First-principles data

Q: What does DFT (PBEsol) give for Cu<sub>2</sub>Ge<sub>3</sub>Se<sub>5</sub> in R-3m?
A: The density of states within about 0.2 eV of the Fermi level is 0.277 states/eV per atom.

Q: What does SOGGA give for CoIr<sub>4</sub>Ta<sub>3</sub> in P4/mmm?
A: The density of states within about 0.2 eV of the Fermi level is 0.917 states/eV per atom, the spin polarisation near the Fermi level is -10.66 % and the largest spin moment on one atom is 1.803 μB.

Task: estimate the HISS result for CoNi4Cu3 in Cmmm.
Answer: density of states within about 0.2 eV of the Fermi level 0.265 states/eV per atom, spin polarisation near the Fermi level 0.89 % and largest spin moment on one atom 2.002 μB

Task: estimate the vdW-DF2 result for IrHf<sub>2</sub>Ge<sub>2</sub> in P4/mbm.
Answer: density of states within about 0.2 eV of the Fermi level 0.482 states/eV per atom

Task: estimate the DFT (PBEsol) result for Hf<sub>2</sub>Sc<sub>3</sub>N<sub>4</sub> in R-3m (+1% uniaxial deformation along [0001]).
Answer: density of states within about 0.2 eV of the Fermi level 0.320 states/eV per atom, energy relative to the unstrained cell 1.165 meV/atom and uniaxial stress, positive in tension 2.805 GPa

Task: estimate the DFT (PBEsol) result for VCu2Ge in I4/mmm (-1% uniaxial strain along [110]).
Answer: density of states within about 0.2 eV of the Fermi level 0.854 states/eV per atom, mean Fermi velocity 3.246 10⁵ m/s, energy relative to the unstrained cell 1.136 meV/atom and uniaxial stress, positive in tension -2.739 GPa

Q: What does DFT (PBEsol) give for cubic NbBaO<sub>3</sub> (12 GPa)?
A: The density of states within about 0.2 eV of the Fermi level is 0.226 states/eV per atom.

Task: estimate the DFT-LDA result for Nb2TiMo in P4/mmm (-0.5% uniaxial strain along [001]).
Answer: density of states within about 0.2 eV of the Fermi level 1.393 states/eV per atom and mean Fermi velocity 3.859 10⁵ m/s

Q: What does DFT (PBEsol) give for Sn<sub>4</sub>Co<sub>2</sub>Pd in R-3m?
A: The density of states within about 0.2 eV of the Fermi level is 0.590 states/eV per atom.

Q: What does DFT (PBEsol) give for B20 MnSi in P213 (-1% biaxial strain in the (110) plane)?
A: The density of states within about 0.2 eV of the Fermi level is 0.712 states/eV per atom, the spin polarisation near the Fermi level is -29.72 %, the largest spin moment on one atom is 0.914 μB, the energy relative to the unstrained cell is 3.559 meV/atom and the mean in-plane stress, positive in tension is -4.926 GPa.
In experiments on unstrained MnSi (cubic B20, P213), the ordered moment is 0.4 μB (for Mn, 0 K).

Q: What does r²SCAN+SOC give for NpCuSbO in P4/nmm?
A: The density of states within about 0.2 eV of the Fermi level is 0.796 states/eV per atom, the largest spin moment on one atom is 3.304 μB and the largest orbital moment on one atom, in size is 1.543 μB.

Q: What does TPSS give for Fe<sub>2</sub>YGeP in I4mm (+2.4% axial strain along [110] at fixed cross-section)?
A: The density of states within about 0.2 eV of the Fermi level is 0.531 states/eV per atom.

Task: estimate the DFT (PBEsol) result for PbPd<sub>7</sub>Sb<sub>2</sub> in Fmmm (remark: doubtful: it relaxed to a cell whose proportions differ from the given one's by over 8%).
Answer: density of states within about 0.2 eV of the Fermi level 0.283 states/eV per atom

Q: What does OFR2 give for CuMgBa in P4/nmm (under biaxial strain of +1% in the (001) plane)?
A: The density of states within about 0.2 eV of the Fermi level is 0.790 states/eV per atom.

Q: What does HSE06 hybrid DFT give for Pd<sub>7</sub>Co in Fm-3m?
A: The density of states within about 0.2 eV of the Fermi level is 0.449 states/eV per atom, the spin polarisation near the Fermi level is -60.30 % and the largest spin moment on one atom is 2.596 μB.

Q: What does AM05 give for Nb<sub>2</sub>As<sub>2</sub>P in Cm?
A: The density of states within about 0.2 eV of the Fermi level is 0.651 states/eV per atom.

Q: What does DFT (PBEsol) give for InS in Fm-3m (1.5 GPa)?
A: The density of states within about 0.2 eV of the Fermi level is 0.473 states/eV per atom, the mean Fermi velocity is 8.158 10⁵ m/s and the enthalpy relative to the I4/mmm structure is 73.21 meV/atom.

Q: What does r2SCAN meta-GGA give for Au<sub>6</sub>TaMg in P4/mmm?
A: The density of states within about 0.2 eV of the Fermi level is 0.559 states/eV per atom, the shear modulus (Hill average) is 24.01 GPa, the Young's modulus (Hill average) is 68.23 GPa, the elastic constant C11 is 161.3 GPa, the elastic constant C12 is 136.1 GPa and the elastic constant C13 is 133.5 GPa.

Task: estimate the MVS result for Cu<sub>3</sub>AsSe<sub>4</sub> in P-43m (-1% uniaxial deformation along [001]).
Answer: density of states within about 0.2 eV of the Fermi level 0.301 states/eV per atom

Task: estimate the DFT (PBEsol) result for AlMn<sub>2</sub>B<sub>2</sub> MAB phase in Cmmm (under biaxial strain of -1.2% in the (100) plane).
Answer: density of states within about 0.2 eV of the Fermi level 0.534 states/eV per atom, spin polarisation near the Fermi level 12.31 %, largest spin moment on one atom 0.299 μB, energy relative to the unstrained cell 3.706 meV/atom and mean in-plane stress, positive in tension -5.739 GPa
As measured, unstrained AlMn2B2 (Cmmm) has an ordered moment of 0.71 μB (for Mn, at 1.6 K, by neutron diffraction).

Task: estimate the SG4 result for A15 Mo3Al in Pm-3n (+2% uniaxial strain along [111], other dimensions held).
Answer: density of states within about 0.2 eV of the Fermi level 0.463 states/eV per atom, energy relative to the unstrained cell 6.608 meV/atom and uniaxial stress, positive in tension 7.326 GPa

Q: What does HISS give for SnAgRhHf in F-43m?
A: The density of states within about 0.2 eV of the Fermi level is 0.132 states/eV per atom, the elastic constant C11 is 160.8 GPa, the elastic constant C12 is 166.7 GPa and the elastic constant C44 is 72.52 GPa.

Q: What does DFT (PBEsol) give for Al<sub>3</sub>Ga<sub>2</sub>N<sub>3</sub>P<sub>2</sub> in R3m?
A: The density of states within about 0.2 eV of the Fermi level is 0.115 states/eV per atom.

Q: What does SOGGA give for TiPtSe4 in P2/m (on the lattice of TiPtS4)?
A: The density of states within about 0.2 eV of the Fermi level is 0.335 states/eV per atom.

Task: estimate the DFT-LDA result for Zr<sub>4</sub>C<sub>2</sub>SO in R-3m.
Answer: density of states within about 0.2 eV of the Fermi level 0.269 states/eV per atom

Q: What does DFT (PBEsol) give for Mo<sub>3</sub>CAs in Cmcm?
A: The density of states within about 0.2 eV of the Fermi level is 0.718 states/eV per atom, the shear modulus (Hill average) is 81.30 GPa, the Young's modulus (Hill average) is 219.1 GPa, the Poisson's ratio (Hill average) is 0.347, the longitudinal speed of sound in a polycrystal is 6.112 km/s and the transverse speed of sound in a polycrystal is 2.955 km/s.

Q: What does r²SCAN+SOC give for Ti3IrN in Pm-3m?
A: The density of states within about 0.2 eV of the Fermi level is 0.610 states/eV per atom.

Task: estimate the DFT (PBEsol) result for AgCo<sub>3</sub>Fe in Cmcm (fixed FePd<sub>3</sub>Ag cell).
Answer: density of states within about 0.2 eV of the Fermi level 0.863 states/eV per atom, spin polarisation near the Fermi level -55.68 % and largest spin moment on one atom 2.953 μB

Q: What does HSE06 hybrid DFT give for Pd<sub>2</sub>La<sub>3</sub> in I4/mmm (fixed La<sub>3</sub>Cu<sub>2</sub> cell)?
A: The density of states within about 0.2 eV of the Fermi level is 1.026 states/eV per atom.

Q: What does DFT (PBEsol) give for PdCu8 in I4/mmm (+1.2% uniaxial strain along [001]) (remark: doubtful: the k-mesh, or the interpolation on it, may be too coarse)?
A: The density of states within about 0.2 eV of the Fermi level is 0.291 states/eV per atom.

Task: estimate the DFT (PBEsol) result for CuCoRu<sub>2</sub>Ta<sub>4</sub> in Amm2.
Answer: density of states within about 0.2 eV of the Fermi level 0.929 states/eV per atom and largest spin moment on one atom 0.014 μB

Task: estimate the r2SCAN meta-GGA result for Ir<sub>6</sub>Y<sub>2</sub>B in Fm-3m (under biaxial strain of +1% in the (001) plane).
Answer: density of states within about 0.2 eV of the Fermi level 0.436 states/eV per atom, energy relative to the unstrained cell 3.750 meV/atom and mean in-plane stress, positive in tension 3.827 GPa